[r²SCAN] 4H-SiC(0001) contacted by AuGa₂: interface energy = 1.45 J/m²
[r2SCAN with HSE06 band edges] La2Zn2O5 (Pnma), N on O's site, site 4c at 0.4 0.25 0.88, in the growth that favours it most (remark: further charges may be stable): formation energy (E_F = E_g/2) = 1.60 eV
[r2SCAN+U shifted to the HSE06 gap] La1 O8 Sr3 Ti2 (P1, no. 1): absorption coefficient at 589 nm from direct transitions = 23 per μm
[HSE06+SOC] Ba5 O2 Sb2 (P4/mmm, no. 123): intrinsic a-axis conductivity normalised by the relaxation time τ at room temperature = 1.4e-06 ×10¹⁸ per Ω m s, σ_cc/τ at zero doping and T = 300 K = 1.7e-06 ×10¹⁸ per Ω m s
[r2SCAN with HSE06 band edges] O6 Pt3 Zn1 (Cmmm, no. 65), F_O, on the 4j site with fractional coordinates 0, 0.15, 0.5 (remark: further charges may be stable): acceptor ionization energy (0/−) = 0.79 eV, charge-state transition level (0/−) under the CBM = 0.43 eV
[r2SCAN with HSE06 band edges] Ba1 N2 Zr1 (P4/nmm, no. 129), Ho_Ba (remark: further charges may be stable; 4f levels left out): charge-state transition level (+/0) referenced to the VBM = 2.06 eV
[r2SCAN+rVV10 with HSE06 band edges] cubic C(100) on top of tetragonal MgSiAs₂(001): valence band discontinuity ΔE_v (positive if higher in C) = -1.20 eV, conduction band discontinuity ΔE_c (positive if higher in C) = 2.35 eV
[r2SCAN+SOC] Sb2O(SO4)(TeO3) (P-1), holes: peak relaxation-time-normalized power factor at 600 K = 11 ×10¹⁰ W/(m K² s), peak relaxation-time-normalized power factor at 900 K = 13 ×10¹⁰ W/(m K² s)
[HSE06] Ag2 Ba2 Co1 O2 Se2 (I4/mmm, no. 139): calculated smallest direct band-gap energy E_g,dir = 1.89 eV [lab value: band gap 1.49 eV (optical)]
[HSE06+SOC] Mg1 Se5 Zn4 (P3m1, no. 156), n-type carriers: Seebeck coefficient at 600 K and a carrier concentration of 1e+18 cm⁻³ = -335 μV/K, Seebeck coefficient at 600 K and a carrier concentration of 1e+19 cm⁻³ = -152 μV/K, Seebeck coefficient at 600 K and a carrier concentration of 1e+20 cm⁻³ = -49 μV/K
[r²SCAN] Ti4FeCo (P4/mmm): normalized volume derivative of the magnetic moment, (V/M)(dM/dV) = 12.7, bulk modulus under hydrostatic loading = 71.4 GPa
[r2SCAN+SOC] Ni4Pd2Pt3 (C2/m): μ_orb of Pd (spins ∥ [3 0 −4]) = 0.009 Bohr magnetons, Pd orbital moment for magnetization along the b axis = 0.014 Bohr magnetons
[r²SCAN] BaRuO4F (P-1): net spin moment = 0.0 Bohr magnetons per atom
[r²SCAN] Au2 Ca1 Ga2 Mg1 (P-3m1, no. 164): electric field gradient V_zz at Au = 20.5 ×10²¹ V/m², electric field gradient asymmetry η at the gold nucleus = 0.00, magnitude of the Au quadrupole coupling constant = 271 MHz, highest zero-field quadrupole resonance frequency of the Au nuclei = 135 MHz
[r²SCAN] V2RhGa (P4/mmm): relative energy of the lowest-lying non-altermagnetic spin structure (lowest altermagnet taken as zero) = 1.2 meV per magnetic atom
[HSE06+SOC] lutetium orthovanadate (Cmcm, no. 63), p-type carriers: Seebeck coefficient at room temperature and a carrier concentration of 1e+18 cm⁻³ = 676 μV/K, Seebeck coefficient at room temperature and a carrier concentration of 1e+19 cm⁻³ = 478 μV/K, Seebeck coefficient at room temperature and a carrier concentration of 1e+20 cm⁻³ = 281 μV/K, Seebeck coefficient at room temperature and a carrier concentration of 1e+21 cm⁻³ = 101 μV/K